Within LDA, a Mo atom occupying a Si lattice site (Mo_Si) (site 2 of 5) in SiC (space group P3m1, no. 156) (1/20 substitution) (remark: doubtful: it includes the strain energy of another functional's geometry) is found to have a substitution energy of 4.42 eV. A two-dimensional crystal of 1T-PtS2 (2L) was studied in rev-vdW-DF2, where its electron affinity equals 4.99 eV. Within PBE+D3(BJ), InGa3Se4 (space group P3m1, no. 156) is found to have a calculated widest gap near the Fermi level of 0.550 eV and a calculated gap between filled and empty levels of 0.550 eV. Within PBEsol, a Rb2SnF6(10-10) slab (space group P-3m1, no. 164) (film 21.4 angstroms in thickness) is found to have an electron affinity of 2.28 eV. Within rVV10, a neutral Se-on-Bi antisite (site 1 of 4) in Bi4Se3Te3 (space group Cm) (30-atom cell) (remark: doubtful) is found to have a net spin moment of the cell of 0.333 μB and a largest spin moment on one atom of 0.084 μB. Within LDA, a Li atom occupying an Au lattice site (Li_Au) in AuSb2 (space group Pa-3, no. 205) (1/8 substitution) is found to have a density of states within about 0.4 eV of the Fermi level of 0.388 states/eV per atom. Within GW (G0W0@PBE), MgO (space group Fm-3m) is found to have a calculated band gap of 6.98 eV. In the lab, it shows a band gap of 7.8 eV. HfWO4 (space group Cmmm, no. 65) was studied in PBEsol, where its density of states within about 0.2 eV of the Fermi level equals 0.713 states/eV per atom, its shear modulus (Hill average) equals 80.61 GPa, its Young's modulus (Hill average) equals 218.7 GPa, its Poisson's ratio (Hill average) equals 0.356, its longitudinal speed of sound in a polycrystal equals 6.018 km/s and its transverse speed of sound in a polycrystal equals 2.843 km/s. A neutral As-site vacancy (V_As) (site 1 of 3) in Al5PSbAs3 (space group P1, no. 1) (30-atom host supercell, chemical potentials taken from the elemental phases) was studied in r²SCAN (remark: doubtful: it includes the strain energy of another functional's geometry), where its formation energy equals 4.43 eV. Within PBE+D3(BJ), the (110) surface of zinc-blende AlP (space group F-43m) (13.5 Å film) is found to have an ionization energy of 5.68 eV. A neutral Ge vacancy (site 1 of 6) in SnSiGe2 (space group Pm) (24-atom cell) was studied in PBE, where its density of states within about 0.4 eV of the Fermi level equals 0.202 states/eV per atom. hexagonal Mn3Ga was studied in PBEsol (remark: not the ground state; doubtful: the run may have ended in a false, metastable or unconverged electronic or spin state), where its net magnetic moment equals 0.84 μB/atom. Measurements on it find a saturation moment per atom of 0.015 μB (Ni3Sn type (D0_19), 0 K, from saturation magnetization). a cubic AlSb(110) slab (film 6.6 angstroms in thickness) was studied in PBE, where its electron affinity equals 4.87 eV. Experimentally, it has an electron affinity of 3.65 eV (single crystal, (110) face, photoelectric threshold minus gap). Within PET-MAD-S 1.6 (machine-learned potential), WGeSi (space group Cmcm) is found to have a formation energy of -0.06 eV/atom. Within r2SCAN+rVV10, a two-dimensional crystal of Sc2Ge2S5 (space group P-3m1, no. 164) (1-layer-thick film) is found to have a mean distance to the nearest neighbour of 2.589 Å, a height between the outermost atoms of 12.09 Å and a lattice constant a of 3.760 Å. The (110) surface of Ge2N2O (space group Cmc21) (9.8 Å film) was studied in PBEsol, where its electron affinity equals 4.52 eV. Within r²SCAN, a N atom occupying a S lattice site (N_S) in CoSbS (space group P2_13, no. 198) (1/8 substitution) is found to have a lattice constant a of 5.776 Å, a mean distance from the doped site to its 4 nearest neighbours of 2.211 Å and a change in volume per atom of -2.597 %. A Si atom occupying a B lattice site (Si_B) in AlBSb2 (space group R3m, no. 160) (1/7 substitution) was studied in r²SCAN, where its substitution energy equals -0.39 eV. Lu2Y2N3F3 (space group Pm, no. 6) was studied in PBE, where its mean distance from Lu to its 7 nearest neighbours equals 2.321 Å. Within RPBE, the (110) surface of TiSnS4 (space group Imma) (10.0 Å film) is found to have an ionization energy of 6.12 eV. A Br atom occupying a S lattice site (Br_S) in TaMoSSe3 (space group P3m1, no. 156) (1/4 substitution) was studied in r²SCAN, where its density of states within about 0.4 eV of the Fermi level equals 0.460 states/eV per atom. TiSnSe4 (space group C2/m, no. 12) was studied in r2SCAN+rVV10, where its calculated band gap equals 0.00 eV. Within revPBE, a (11-20) film of AsP (about 9 Å thick) is found to have an ionization energy of 4.83 eV. a TaNO(001) slab (space group C2/m, no. 12) (film 6.4 angstroms in thickness) was studied in SevenNet-0 (machine-learned potential), where its surface energy equals 1.05 J/m2. Within PBE, a Sn atom occupying a Si lattice site (Sn_Si) in MgSiO3 (space group R32, no. 155) (1/8 substitution) is found to have a lattice constant a of 4.951 Å, a lattice constant c of 13.08 Å, a mean distance from the doped site to its 6 nearest neighbours of 2.063 Å and a change in volume per atom of 3.729 %. Within LAK, GeBiSbTe4 (space group C2/m, no. 12) (remark: doubtful: it includes the strain energy of another functional's geometry) is found to have a formation energy of 0.15 eV/atom. Within r²SCAN, the (110) surface of Na2PtH6 (space group Fm-3m) (5.1 Å film) is found to have an ionization energy of 6.41 eV. Within PET-OMAD-S (machine-learned potential), an I atom occupying a S lattice site (I_S) in Cd2SSe (space group P4/mmm, no. 123) (1/8 substitution) is found to have a substitution energy of 0.10 eV. HfZr3 (space group P63/mmc) was studied in PBEsol, where its volume equals 22.2 Å³/atom. Mn2FeCoPd2Ni10 (space group I4/mmm, no. 139) was studied in PBEsol, where its net magnetic moment equals 1.16 μB/atom. Within PBEsol, a Sc2O3(0001) slab (space group P-3m1, no. 164) (film 16.6 angstroms in thickness) is found to have a mean distance to the nearest neighbour of 2.098 Å, a distance between the film's outermost nuclei of 15.14 Å and a shortest distance between two atoms of 2.020 Å. Within r²SCAN, CdZn3S3Se (space group R3m, no. 160) is found to have a calculated widest gap near the Fermi level of 2.008 eV and a calculated gap between filled and empty levels of 2.008 eV.